{"formula": "SbGaF₆", "sg": "#148", "xc": "MN15-L", "remark": "doubtful", "hole effective mass mh* harmonically averaged over directions [m0]": 2.003}
{"formula": "NiRh₄Mo₃", "sg": "#35", "xc": "r2SCAN+rVV10", "D(E) averaged from about 0.2 eV below to about 0.2 eV above EF [states/eV per atom]": 0.939}
{"formula": "gold (Au)", "case": "-0.75% biaxial strain in the (111) plane", "xc": "HSEsol", "D(E) averaged from about 0.2 eV below to about 0.2 eV above EF [states/eV per atom]": 0.232, "⟨vF⟩ [10⁵ m/s]": 16.52}
{"formula": "Hg₂Cd₂Se₃Te", "sg": "#156", "xc": "TASK", "median optical transition energy [eV]": 4.250}
{"formula": "Sr2Zn4Ga3Sn", "sg": "P-4m2", "case": "+1.2% biaxial strain in the (110) plane", "xc": "DFT (PBEsol)", "atomic volume [Å^3/atom]": 21}
{"formula": "Ca₂LiNaCl₆", "sg": "#146", "xc": "r2SCAN meta-GGA", "atomic volume [Å^3/atom]": 25}
{"formula": "La₂MgSiO₆", "sg": "#148", "xc": "GAM", "bulk elastic modulus [GPa]": 152}
{"formula": "Sn₃V₂S₆Se₄", "sg": "#156", "case": "+3% uniaxial strain along [11-20]", "xc": "SCAN+rVV10", "total magnetic moment per atom [μB/atom]": 0.1}
{"formula": "NiMgN", "sg": "#123", "xc": "r2SCAN meta-GGA", "remark": "without LO-TO splitting", "top zone-centre optical mode [cm-1]": 874}
{"formula": "Ta2V2C3", "sg": "R3m", "xc": "revTPSS", "D(E) averaged from about 0.2 eV below to about 0.2 eV above EF [states/eV per atom]": 0.433}
{"formula": "CrPS3", "sg": "C2/m", "case": "on the lattice of CrPSe3", "xc": "r2SCAN meta-GGA", "D(E) averaged from about 0.2 eV below to about 0.2 eV above EF [states/eV per atom]": 0.258, "spin polarization near the Fermi level [%]": 36.30, "maximum atom-resolved spin moment [μB]": 2.954}
{"formula": "PbScIO₆", "sg": "#149", "case": "on the lattice of GaPbIO6", "xc": "B3LYP", "calculated VBM–CBM gap [eV]": 3.7}
{"formula": "C₄H₄N₈", "sg": "#14", "case": "at 1.5 GPa", "xc": "rVV10", "atomic volume [Å^3/atom]": 9, "experimental value": "C4H4N8 (P21/c) at ambient pressure: volume 10.52 Å³/atom (293 K, diffraction)"}
{"formula": "Ga₆Se₅S", "sg": "#156", "xc": "r2SCAN+D3(BJ)", "C13 [GPa]": 23.05, "C33 [GPa]": 18.75, "C44 [GPa]": 10.75, "Voigt-Reuss-Hill Poisson ratio ν_VRH": 0.273}
{"formula": "ZnMgSr₄Sb₄", "sg": "#8", "case": "+0.75% biaxial strain in the (001) plane", "xc": "GW (G0W0 from PBEsol)", "calculated VBM–CBM gap [eV]": 1.2}
{"formula": "RbLaSe2", "sg": "R-3m", "xc": "WC", "hole effective mass mh* harmonically averaged over directions [m0]": 0.616}